r²SCAN predicts that rock-salt potassium iodide has a longitudinal speed of sound of 2.62 km/s, a transverse speed of sound of 1.47 km/s and a Debye temperature of 132 K. Measurements on it find a longitudinal speed of sound of 2.498 km/s (rock salt, single crystal, 300 K, Hill average of single-crystal constants, ultrasonic pulse), a transverse speed of sound of 1.382 km/s (rock salt, single crystal, 295 K, Hill average of single-crystal constants, ultrasonic pulse) and a Debye temperature of 131 K (NaCl structure, 298 K, from elastic constants).

LDA predicts that ceria (cerium(IV) oxide) in Fm$\bar{3}$m, #225 has an elastic constant C33 of 377 GPa, an elastic constant C44 of 67.7 GPa and an elastic constant C66 of 67.7 GPa. In experiments on CeO2 (Fm-3m), the C44 is 60 GPa (Brillouin scattering).